HfSiC₂ (space group P6₃mc, no. 186) by PET-MAD-S 1.6 (machine-learned potential) -> V/N 13.1 Å³ per atom
scandium copper indium oxide (ScCu₂InO₄) (space group P3̄m1, no. 164), (0001) in-plane biaxial strain of -1% by DFT-PBE -> V/N 13.6 Å³ per atom
scandium calcium hafnium oxide (Sc₂CaHfO₆) (space group R3̄, no. 148), under 3 GPa by DFT (r2SCAN) -> V/N 13.0 Å³ per atom
ordered Sn₀.₅Ge₀.₂₅Si₀.₂₅Te₂ (space group Pmmm, no. 47) by DFT (r2SCAN) -> V/N 32.7 Å³ per atom
perovskite-type rubidium niobate (space group Amm2, no. 38), (001) in-plane biaxial strain of -3% by PET-OMat-S (machine-learned potential) -> V/N 14.1 Å³ per atom [measured: unstrained RbNbO3 (Amm2): volume = 13.63 Å³/atom (300 K, diffraction)]
MgCr2Ni4Ge6 (space group Cmmm) by DFT-PBE -> V/N 14.1 Å³ per atom
ordered SnS₀.₅Se₀.₅ (space group R3̄m, no. 166) by PET-MAD-S 1.6 (machine-learned potential) -> V/N 26.0 Å³ per atom
lead zinc selenide (PbZn₄Se₅) (space group I4/mmm, no. 139), under 6 GPa by MACE-MPA-0 (machine-learned potential) -> V/N 20.0 Å³ per atom
Pd-Cu-Al compound PdCuAl₄ (space group P4/mmm, no. 123) by MACE-MPA-0 (machine-learned potential) -> V/N 17.1 Å³ per atom
cesium manganese fluoride (Cs₃MnF₅) (space group P4/mbm, no. 127) by PBE+U -> V/N 24.7 Å³ per atom
GeSi₅ (space group P3m1, no. 156), (0001) in-plane biaxial strain of -2% by Tersoff (force field) -> V/N 19.8 Å³ per atom
Ag-Ta-Nb-Mo compound AgTaNbMo₃ (space group Cmm2, no. 35) by DFT (LDA) -> V/N 15.9 Å³ per atom
bismuth iron aluminum oxide (Bi₂FeAlO₆) (space group R3, no. 146) by DFT (r2SCAN) (remark: not the ground state) -> V/N 11.8 Å³ per atom
zinc pyroarsenate (space group C2/m, no. 12), (010) in-plane biaxial strain of -1.2% by MACE-MPA-0 (machine-learned potential) -> V/N 12.4 Å³ per atom [measured: unstrained Zn2As2O7 (C2/c): volume = 12.13 Å³/atom (240 K, diffraction)]
PTaF₈ (space group Cmmm, no. 65), under 1.5 GPa by vdW-DF-cx -> V/N 13.9 Å³ per atom
Ge₁₁Si (space group Cm, no. 8) by PET-OMAD-S (machine-learned potential) -> V/N 22.5 Å³ per atom
delta′-niobium nitride (space group P6₃/mmc, no. 194), uniaxially strained by +3% along [0001] by DFT (r2SCAN) -> V/N 11.1 Å³ per atom [measured: unstrained NbN (P63/mmc): volume = 10.55 Å³/atom (diffraction)]
titanium molybdenum nitride (TiMoN₂) (space group Cc, no. 9) by MACE-MPA-0 (machine-learned potential) -> V/N 9.9 Å³ per atom
antiperovskite Ti₃TlC by DFT-PBEsol -> V/N 14.9 Å³ per atom
Co-Cu compound CoCu₃ (space group Cmmm, no. 65) by SevenNet-0 (machine-learned potential) -> V/N 11.6 Å³ per atom
ruthenium (space group Fm3̄m, no. 225) by DFT (r2SCAN) -> V/N 13.6 Å³ per atom [measured: Ru (P63/mmc): volume = 13.57 Å³/atom (diffraction)]
ruthenium iridium silicide (Ru₂Ir₃Si₁₀) (space group I4/mmm, no. 139) by DFT-PBE -> V/N 15.5 Å³ per atom
zirconium molybdenum nitride (ZrMoN₂) (space group P6̄m2, no. 187) by PET-OMat-S (machine-learned potential) -> V/N 12.9 Å³ per atom
Na₂ClF (space group P4/mmm, no. 123) by DFT (r2SCAN) -> V/N 17.8 Å³ per atom
Mo2S3Se (space group R3m), -2% biaxial strain in the (0001) plane by GFN1-xTB (tight binding) (remark: doubtful: it relaxed to a cell whose proportions differ from the given one's by over 8%) -> V/N 17.6 Å³ per atom
hafnium titanium iridium silicide (HfTi₂IrSi₄) (space group Pm, no. 6), (001) in-plane biaxial strain of -1.5% by MACE-MPA-0 (machine-learned potential) -> V/N 14.8 Å³ per atom
zinc-blende ZnS (space group F-43m), at 3 GPa by DFT-PBE -> V/N 19.4 Å³ per atom [measured: ZnS (F-43m) at ambient pressure: volume = 19.78 Å³/atom (diffraction)]
ordered Hf₀.₅Zr₀.₅Se₂ (space group I4̄m2, no. 119) by DFT-PBEsol -> V/N 25.3 Å³ per atom
ordered CoGe₀.₅Si₀.₅ (space group P2₁, no. 4), uniaxially strained by -1.2% along [001] by PET-MAD-S 1.6+D3(BJ) (machine-learned potential) -> V/N 10.9 Å³ per atom
CoPtNi2Al4 (space group I4/mmm), -1% biaxial strain in the (001) plane by SevenNet-l3i5 (machine-learned potential) -> V/N 12.7 Å³ per atom
cubic perovskite barium cerate by CHGNet 0.3.0 (machine-learned potential) -> V/N 17.9 Å³ per atom [measured: BaCeO3 (Pnma): volume = 17.02 Å³/atom (298 K, diffraction)]
sodium bismuth oxide (NaBiO₂) (space group R3̄m, no. 166) by DFT (r2SCAN) -> V/N 15.0 Å³ per atom [measured: NaBiO2 (C2/c): volume = 15.60 Å³/atom (diffraction)]